Computed values

Within PBEsol, a (111) surface slab of Ag3Mg (ca. 9 Å thick, outermost silver exchanged for lithium) is found to have a work function of 3.95 eV.

In4Te2SeS (Cm) was studied in PET-MAD-S 1.6+D3(BJ) (machine-learned potential), where its energy of formation equals -0.56 eV/atom.

Within PBEsol, PtPd3Ge2Si2 (Pm) is found to have a density of states within about 0.4 eV of the Fermi level of 0.260 states/eV per atom and an energy of mixing from Pt2GeSi and Pd2GeSi in the Pmn21 structure of -4.073 meV/atom.

ReRu (P-3m1) was studied in PBE, where its energy of formation equals -0.04 eV/atom.

A (110) surface slab of AlCu (~10 Å thick) was studied in PBE+D3, where its work function equals 4.49 eV.

W3Ti2(100) surface (C2/m) (t_film = 12.9 Å) was studied in PET-OMAD-S (machine-learned potential), where its surface energy equals 3.32 J/m2.

A two-dimensional structure of rhombohedral Sb2Se3 (3 layers thick) was studied in HSE06, where its ionization energy equals 5.41 eV. Experiment gives Sb2Se3 (orthorhombic, Pbnm setting, Pnma) an ionisation energy of 5.13 eV ((100) face, XPS valence band edge and secondary electron cut-off).

TaTiSi4(010) surface (Amm2) (t_film = 7.1 Å) was studied in PBEsol, where its work function equals 4.71 eV.

Within PBE, the point defect Sn_{Si} in fluorite-type NiSi2 (1 in every 16 substituted) is found to have a substitution energy of 1.26 eV.

Within PBE, PdPtSi2(010) surface (P2_1/m) (t_film = 5.4 Å) is found to have a surface energy of 1.35 J/m2.

Al2NP (R-3m) was studied in MACE-MPA-0 (machine-learned potential) (remark: without LO-TO splitting), where its top optical phonon equals 341 cm-1.

The point defect Cl_{Se} (site 3 of 3) in Ga2In2Se3Te (P3m1) (1 in every 12 substituted) was studied in PBE+D3 (remark: doubtful: it includes the strain energy of another functional's geometry), where its substitution energy equals 0.24 eV.

Within PBEsol, ZnCdSSe(11-20) surface (R3m) (t_film = 6.0 Å) is found to have an electron affinity of 3.96 eV.

Within PBEsol, the (110) surface of LaOBiTe2 (P4/nmm) (4.2 Å film) (remark: doubtful: the cells may differ in a second way, such as a distortion that only some of them made, so their differences needn't come from the stated change) is found to have an ionization energy of 4.75 eV.

The point defect H_{i}^0 in AuNa3S2 (R-3c) (24-site supercell) was studied in PBE, where its net spin moment of the cell equals 1 μB and its largest spin moment on one atom equals 0.399 μB.

MgGaAlO4(11-20) surface (R3m) (t_film = 6.3 Å) was studied in BLYP (remark: doubtful: it includes the strain energy of another functional's geometry), where its surface energy equals 0.65 J/m2.

ordered Sc0.6Al0.4N (R-3m) was studied in PBEsol, where its lattice constant a equals 3.060 Å and its lattice constant c equals 37.15 Å.

Within AM05, V2TiHfO8 (C222) is found to have a density of states within about 0.4 eV of the Fermi level of 0.433 states/eV per atom, a spin polarisation near the Fermi level of 87.68 % and a largest spin moment on one atom of 0.954 μB.

NaSbSeTe(11-20) surface (R3m) (t_film = 8.4 Å) was studied in PBEsol, where its ionization energy equals 4.50 eV.

Within PBE, the point defect Fe_{Ti} in TiSrO3 (Pm) (1 in every 6 substituted) is found to have a substitution energy of 6.32 eV.

A two-dimensional structure of Hf3SSe5 (R3) (1 ML) was studied in HSE06@PBE, where its calculated smallest direct gap equals 2.425 eV.

Within SevenNet-l3i5+D3(BJ) (machine-learned potential), a sheet of MoSSe (P63mc) (5 layers) is found to have a cleavage energy of 0.54 J/m2.

The point defect Pb_{Sb} (site 3 of 4) in a sheet of SnGeSb4Te8 (Pb doping level: 12.5%) was studied in PBEsol (remark: doubtful), where its work function equals 4.65 eV.

Within PET-OMat-S+D3(BJ) (machine-learned potential), ordered Cd0.8Hg0.2Se (Imm2) is found to have an elastic Debye temperature of 164.8 K.

The (010) surface of FeCoB (Pbcm) (7.5 Å film) was studied in PBE, where its work function equals 3.84 eV.

Within PBEsol, Cd4S2SeTe(010) surface (Cm) (t_film = 6.4 Å) is found to have a surface energy of 0.31 J/m2.

Within LDA, ScYO3 (R32) is found to have a calculated widest gap near the Fermi level of 4.236 eV and a calculated gap between filled and empty levels of 4.236 eV. When ScYO3 (phase not stated) is measured, the band gap is 5.8 eV (film, co-sputtered on Ge).

wurtzite BP(10-10) surface (t_film = 5.5 Å) was studied in TPSS, where its electron affinity equals 4.45 eV.

The point defect Sb_{i}^0 in CdKSb (P4/nmm) (48-site supercell) was studied in PBEsol (remark: doubtful: a reported test of magnetic order or of stability may not show what is said of it), where its largest shift of a host atom equals 1.344 Å.

Within rigid-ion Morse (force field), the (001) surface of karrooite (MgTi2O5) (Cmcm) (4.9 Å film) is found to have a surface energy of 1.44 J/m2.

Within PBEsol, AlCu5 (P2/m) (remark: doubtful: it includes the strain energy of another functional's geometry) is found to have an energy of formation of -0.07 eV/atom.

Within SevenNet-l3i5 (machine-learned potential), a (110) slab of monteponite (CdO) (t_film = 20.3 Å) is found to have a surface energy of 1.14 J/m2. Experimentally, CdO (Fm-3m) has a mean surface energy of 0.5 J/m² (rough surface enthalpy from heat of dissolution of powder, heat of solution calorimetry).